Pb3Si2GeCl18 [R32]
functional: PBE+D3(BJ)
mean atomic volume: 30 Å³ per atom

Hf2S2TeSe, sheet
functional: PBEsol
lattice parameter a: 3.688 angstrom
nearest-neighbor distance averaged over all atoms: 2.600 angstrom
out-of-plane distance between the outermost atoms: 3.285 angstrom
mean separation ⟨d⟩ between selenium and its 3 closest neighbors: 2.658 angstrom
mean separation ⟨d⟩ between tellurium and its 3 closest neighbors: 2.882 angstrom

HfZrSi2O8 [I-4m2], neutral O vacancy (site 2 of 2), 36-atom cell, from the pure elements
functional: PBE
formation energy E_f: 5.6 eV

zinc silicon nitride [P2_1/c]
functional: PBE
mean atomic volume: 11 Å³ per atom

TiAl [P-3m1], V substituting for Ti, 1 in 18
functional: PBE
substitutional energy: 0.5 eV

aluminum tantalate (010) surface [Pbcn], 5.6 Å film
functional: PBE0@PBE
calculated Eg^dir: 7.070 eV

Ru2LaSi2 (101) surface [I4/mmm], 3.9 Å film
functional: PBE
E_surf: 1.9 J/m^2

rhombohedral cadmium titanate (10-11) surface, 8.7 Å film
functional: PET-OMat-S (machine-learned potential)
E_surf: 0.9 J/m^2

sodium zinc fluoride [Pm-3m]
functional: PBE
lattice parameter a: 4.058 angstrom
density ρ: 3.613 g cm⁻³
nearest-neighbor distance averaged over all atoms: 2.197 angstrom
mean separation ⟨d⟩ between sodium and its 12 closest neighbors: 2.869 angstrom

GeHfSiN4 [Pm]
functional: r2SCAN
remark: doubtful: it includes the strain energy of another functional's geometry
mixing enthalpy with respect to Pm GeSi2N4 and Pm GeHf2N4: 45.30 meV/atom

Sn2CuAu [P-3m1]
functional: PBEsol
lattice parameter a: 4.226 angstrom
unit-cell parameter c: 5.257 angstrom
density ρ: 10.17 g cm⁻³
nearest-neighbor distance averaged over all atoms: 2.673 angstrom
minimum distance between any two atoms: 2.628 angstrom
expt.: a = 4.26, c = 5.269 Å (single crystal, X-ray diffraction)

Rb2SbCl6 (111) surface [Fm-3m], 5.8 Å film
functional: PET-OMat-S (machine-learned potential)
E_surf: 0.0 J/m^2

Sn3GeSi2N8 [Pm]
functional: LDA
mean atomic volume: 13 Å³ per atom

Ni2PAs [C2/m]
functional: PET-OMat-S (machine-learned potential)
remark: without LO-TO splitting
highest Γ-point phonon frequency: 347 cm^-1

BiSbSeTe2 [R3m], sheet, 1 layer
functional: HSEsol
calculated Eg^dir: 1.690 eV

B27 titanium monosilicide
functional: LDA (VWN)
density of electronic states g(E) within roughly 0.2 eV on either side of the Fermi level: 0.304 states/eV per atom

alpha-silver gallium oxide (11-20) surface [R-3m], 7.5 Å film
functional: PBEsol
E_surf: 1.1 J/m^2

Al2Ru (10-10) surface [P-3m1], 9.9 Å film
functional: r2SCAN
remark: doubtful: it includes the strain energy of another functional's geometry
E_surf: 1.7 J/m^2

gold, (111) film, about 12 Å thick, with Pt for the outermost Au
functional: LDA
WF: 6.2 eV

SiGe [C2/c], (100) surface, 9.6 Å film, hydrogen-capped
functional: HSE06@PBE
calculated Eg^dir: 1.683 eV

orthorhombic calcium zirconate (100) surface [Pnma], 11.6 Å film
functional: LDA
conduction band minimum below the vacuum level: 2.4 eV

MoFeAs2 [Pmn2_1]
functional: PBE
lattice parameter a: 3.348 angstrom
lattice parameter b: 5.810 angstrom
unit-cell parameter c: 6.343 angstrom
density ρ: 8.120 g cm⁻³
nearest-neighbor distance averaged over all atoms: 2.465 angstrom
minimum distance between any two atoms: 2.458 angstrom

layered perovskite TiLaKO4
functional: PBEsol
mean atomic volume: 14 Å³ per atom
expt.: volume = 14.20 Å³/atom (298 K, diffraction)

Mg3Sn [P63/mmc], (0001) surface, 7.7 Å film
functional: r2SCAN
E_surf: 0.5 J/m^2

PdPtFe2 (110) surface [Pmmm], 6.5 Å film
functional: PBEsol
density of electronic states g(E) within roughly 0.2 eV on either side of the Fermi level: 0.875 states/eV per atom
spin polarization near EF: -64.31 %
maximum site-projected spin moment: 3.010 Bohr magnetons

AlZrB4 [Pmmm], substitutional C on the B site (site 1 of 2), 1 in 16
functional: PBE
lattice parameter a: 3.076 angstrom
lattice parameter b: 3.486 angstrom
unit-cell parameter c: 5.269 angstrom
⟨dNN⟩ (dopant site, 3-fold coordination): 1.704 angstrom
ΔV/V (per-atom volumes): -0.336 %

CuNiCo3 (010) surface [Imm2], 5.3 Å film
functional: PET-OMat-S (machine-learned potential)
E_surf: 2.3 J/m^2

Ta2Pt2S5ClSe2 [P3m1], far pair
functional: LDA
remark: doubtful: the cells may differ in a second way, such as a distortion that only some of them made, so their differences needn't come from the stated change
density of electronic states g(E) within roughly 0.4 eV on either side of the Fermi level: 0.378 states/eV per atom

SnPb (11-20) surface [R-3m], 5.1 Å film
functional: PBE
WF: 3.8 eV

Y2In5ScN8 [Pm]
functional: PBEsol
remark: doubtful
direction-averaged hole mass mh (harmonic mean): 0.579 m₀

3R-tungsten disulfide, sheet, 1 layer
functional: PBE+D3(BJ)
ionization potential (IP): 5.7 eV
expt.: WS2 (R3m): ionisation energy = 5.74 eV (film, 1 layer)

TiNbC2 [P4/mmm]
functional: LDA
density of electronic states g(E) within roughly 0.4 eV on either side of the Fermi level: 0.312 states/eV per atom